TaRb3O4 (Pnma) | DFT-r2SCAN | shear modulus 7 GPa | Young's modulus 21 GPa
orthorhombic BaSi2 (010) | DD-RSH-CAM, as a correction to r2SCAN | ionisation energy by DD-RSH-CAM 4.08 eV | electron affinity by DD-RSH-CAM 2.81 eV; vs experiment: BaSi2 (Pnma): electron affinity = 3.2 eV (film)
Zr2As3Se (P4mm) | DFT-PBEsol | density 7.12 g/cm³ | energy above competing phases 27 meV/atom | states at Fermi level 0.22 per eV per atom
GeSe2 (Fdd2), Ge-site In | r2SCAN+rVV10, against HSE06's band edges | defect's deepest level, from the nearer band edge 0.69 eV | In's acceptor level above the valence-band top 0.69 eV